Simulation summary

Crystal  Symmetry  System  Functional  E_f [eV per atom]  measured
Fe₂CoNi₄W  P4/mmm  m/n superlattice, m = 2, n = 2  GAM  0.07  -
AuRhS₂  P2/c  -  GGA-PBEsol  -0.38  -
TaNbMo8  P4/m  1 + 1 superlattice  GGA-PBEsol  -0.09  -
monoclinic Cu₂SnS₃  -  -  GGA-PBEsol  -0.37  formation enthalpy -264 kJ/mol (from its formation enthalpy from sulphides)